Calculated properties

crystal, symmetry, case, observed, functional, remark, average volume per atom [Å³/atom]
MoFeGaC, "P3̄m1, No. 164", -, -, PBEsol, -, 11.7
BaTi₂SnO₆, "P4/mmm, No. 123", -, -, SevenNet-0 (machine-learned potential), -, 12.7
LuGaB₂O₆, "R3̄, No. 148", -, -, PBEsol, -, 9.9
BaTl2Se2O8, R-3m, -, -, HSE06, -, 17.8
Pb₄Sn₃S₆Se, "Cm, No. 8", at a pressure of 4 GPa, -, r²SCAN, -, 24.6
GaAl₂P₂As, "P3m1, No. 156", -, -, PBEsol, -, 21.2
CsLiCdF₆, "P3̄1c, No. 163", -, -, PBEsol, -, 18.0
Co₆Al, "R3̄, No. 148", at a pressure of 1.5 GPa, -, MEAM (force field), -, 11.5
Sn₃SeTe₂, "P3̄m1, No. 164", -, -, PBEsol, -, 29.4
Bi₄SSe₃Te₂, "R3m, No. 160", -, -, r2SCAN+D3(BJ), -, 30.3
Y3GaO6, R3, -, -, PBEsol, -, 12.9
bcc elemental tin, "Im3̄m, No. 229", -, "Sn (I41/amd): volume 27.06 Å³/atom (298 K, diffraction)", r²SCAN, -, 26.9
Sr₂HfPtO₆, "C2/m, No. 12", at a pressure of 10 GPa, -, PBEsol, -, 12.2
PuSn₃, "Pm3̄m, No. 221", -, volume 24.81 Å³/atom (diffraction), r²SCAN, not the ground state, 25.5
La₈Cu₂Ag, "C2/m, No. 12", -, -, r²SCAN, -, 30.7
C₂₂H₂₄S₂, "P1̄, No. 2", -, "volume 9.79 Å³/atom (300 K, diffraction)", rVV10, -, 9.1
ordered V₃As₀.₇₅P₀.₂₅, "Fm3̄, No. 202", -, -, PBEsol, -, 12.6
Pb7Bi2, P-31m, -, -, LDA, -, 29.0
Mn₃Ni₅, "Cmmm, No. 65", "ε_[010] = -1%, uniaxial", -, PBEsol, -, 11.3
calcium zirconium oxide (CaZrO₃), "R3̄c, No. 167", -, CaZrO3 (Pm-3m): volume 12.99 Å³/atom (diffraction), HSE06, -, 13.1
TiW₂Al₂, "P4/mbm, No. 127", -, -, MS-B86bl, -, 15.4
As8Te3, R-3m, at 1 GPa, -, rev-vdW-DF2, -, 23.9
TiPdSi₂, "P4/mmm, No. 123", +2% biaxial strain parallel to (001), -, PBEsol, -, 14.1
W3Mo4, I4/mmm, -, -, HSE06, -, 15.6
Rb3ReH6, Fm-3m, -, -, BLYP, -, 19.0
TeAs₂, "P3̄m1, No. 164", -, -, LDA, -, 24.3
lead sulphide (PbS), "Cmcm, No. 63", at a pressure of 6 GPa, "PbS (Fm-3m) at ambient pressure: volume 25.91 Å³/atom (150 K, diffraction)", LDA, -, 22.0
PtNi₂Cu₃, "Amm2, No. 38", -, -, PBEsol, -, 11.7
MgTiAg₄, "Cmmm, No. 65", "ε_[100] = -0.75%, uniaxial", -, HSE12, -, 17.2
Ru₄Cu₃Al₃, "Cm, No. 8", -0.8% biaxial strain parallel to (001), -, r²SCAN, -, 13.0
selenium(VI) fluoride (SeF₆), "Im3̄m, No. 229", at a pressure of 6 GPa, -, HSE06+D3, -, 12.7
Hf₂ZrGeO₈, "P4̄2m, No. 111", -, -, PBEsol, -, 10.5